Calculated properties

[GGA-PBEsol] HgMnSSe (No. 156): largest local spin magnetic moment μ_spin = 4.250 Bohr magnetons
[r²SCAN] NaMnZrF7 (Cmcm): largest local spin magnetic moment μ_spin = 4.640 Bohr magnetons
[GGA-PBE] Cs6NiCdO2 (P-6m2), -0.5% biaxial strain in the (10-10) plane: largest local spin magnetic moment μ_spin = 0.762 Bohr magnetons, average in-plane normal stress (+ tensile, − compressive) = -0.062 GPa
[GGA-PBEsol] AlNiNa2F7 (No. 74), +3.6% [100]/[001] shear strain: largest local spin magnetic moment μ_spin = 1.648 Bohr magnetons, elastic strain energy = 1.473 meV atom⁻¹, shearing stress = 1.108 GPa [expt.: unstrained AlNiNa2F7 (phase not stated): ordered moment = 1.1 μB (for Ni, 4.2 K, neutron diffraction)]
[GGA-PBE] CrV11B8 (No. 10): largest local spin magnetic moment μ_spin = 0.000 Bohr magnetons
[LDA+U] SnVS4 (No. 156), (0001) in-plane biaxial strain of -1.5%: largest local spin magnetic moment μ_spin = 1.348 Bohr magnetons
[GGA-PBE] MnCsI3 (No. 194), (0001) in-plane biaxial strain of +1%: largest local spin magnetic moment μ_spin = 4.226 Bohr magnetons, elastic strain energy = 0.426 meV atom⁻¹, average in-plane normal stress (+ tensile, − compressive) = 0.210 GPa [expt.: unstrained MnCsI3 (P63/mmc): ordered moment = 3.7 μB (powder, for Mn, neutron diffraction)]
[PBE+U] Ni7Gd3BP (No. 194): largest local spin magnetic moment μ_spin = 6.940 Bohr magnetons
[GGA-PBEsol] MnCdCl4, two-dimensional crystal, biaxial strain ε∥ = +1.2%: largest local spin magnetic moment μ_spin = 4.331 Bohr magnetons, elastic strain energy = 0.915 meV atom⁻¹, mean normal membrane stress (tension positive) = 0.509 N/m
[GGA-PBEsol] EuCo2P2 (I4/mmm): largest local spin magnetic moment μ_spin = 6.392 Bohr magnetons
[r²SCAN] cryolite-type NiNa3F6: largest local spin magnetic moment μ_spin = 2.220 Bohr magnetons
[DFT-LDA] BiFePbBaO6 (No. 216), spins antiparallel between neighbouring (001) planes: largest local spin magnetic moment μ_spin = 2.770 Bohr magnetons